Computed values

PdNiSi2 in #31
functional: PBE
volume: 14 Å3/atom

zinc-blende GaAs in F-43m, +1.2% biaxial strain in the (110) plane
functional: r2SCAN
volume: 23 Å3/atom
measured: unstrained GaAs (F-43m): volume = 22.59 Å³/atom (diffraction)

Ga2CrO4 in #227
functional: PET-OMat-S (machine-learned potential)
remark: not the ground state
volume: 11 Å3/atom

Hf3Zr2S10 in C2/m
functional: PBE+D3(BJ)
volume: 22 Å3/atom

Ta3Nb2C5 in R-3m, +2% uniaxial strain along [11-20]
functional: PBEsol
volume: 11 Å3/atom

AlGa2As3 in #119
functional: PBEsol
volume: 23 Å3/atom

NbZrSr2O6 in #123
functional: PBEsol
volume: 14 Å3/atom

CoMnLa2Si2 in #115, uniaxial strain ε = +1.2% along [110]
functional: MACE-MPA-0 (machine-learned potential)
volume: 21 Å3/atom

ordered Ta0.8Nb0.2C in #139
functional: PBE
volume: 11 Å3/atom

ZnBeTe2 in #156
functional: AM05
volume: 25 Å3/atom

In3PAs2 in #119
functional: PBEsol
volume: 27 Å3/atom

hexagonal close-packed Al
functional: PET-MAD-S 1.6 (machine-learned potential)
volume: 16 Å3/atom
measured: Al (Fm-3m): volume = 16.41 Å³/atom (diffraction)

CuBaO2 in #63
functional: PET-OMAD-S (machine-learned potential)
volume: 16 Å3/atom

WMoSe4 in P21/m
functional: LDA
volume: 20 Å3/atom

PbGeSi14 in P-42m
functional: PET-MAD-S 1.6 (machine-learned potential)
volume: 21 Å3/atom

ZnCoO2 in #156, ε_biax = +1.2% in the (0001) plane
functional: PET-OMat-S (machine-learned potential)
volume: 13 Å3/atom

GeHfO4 in #186, ordered P3m1 structure with 100% unlike-atom pairs
functional: r2SCAN+rVV10
volume: 25 Å3/atom
measured: GeHfO4 (I41/a): volume = 10.34 Å³/atom (diffraction)

TiTaMoSi6 in P2
functional: PET-MAD-S 1.6 (machine-learned potential)
volume: 14 Å3/atom

BiTe in #225
functional: LDA
volume: 33 Å3/atom
measured: volume = 33.85 Å³/atom (diffraction)

InGaSSe in Pm
functional: SevenNet-l3i5+D3(BJ) (machine-learned potential)
volume: 26 Å3/atom

TiSnO2Se in #25, under an applied pressure of 10 GPa
functional: PET-MAD-S 1.6 (machine-learned potential)
volume: 15 Å3/atom

ZnAuMn2 in #123
functional: PBE
volume: 15 Å3/atom

ZrWN2 in P-6m2
functional: PBE
volume: 11 Å3/atom

NbBiLi2O6 in #146
functional: PBE
volume: 11 Å3/atom

AlIn3P2As2 in #42, ordered Amm2 structure with 50% unlike-atom pairs
functional: PET-OMat-S (machine-learned potential)
volume: 26 Å3/atom

Cd5S4Se in R3m
functional: Stillinger-Weber (force field)
volume: 25 Å3/atom

SnGe3SeTe3 in #8
functional: PBE
volume: 28 Å3/atom

Cs2Pb2Cl3I3 in Pmm2, at 0.5 GPa
functional: PET-OMAD-S+D3(BJ) (machine-learned potential)
volume: 39 Å3/atom

SiGe in Pm, +0.8% uniaxial strain along [010]
functional: PBE
volume: 22 Å3/atom

Ni2GaAs in Pmc21, -2% biaxial strain in the (001) plane
functional: MACE-MPA-0 (machine-learned potential)
volume: 14 Å3/atom

NbTaO5 in #107
functional: PBEsol
volume: 19 Å3/atom

ZrGe3O8 in Cmmm
functional: PBEsol
volume: 10 Å3/atom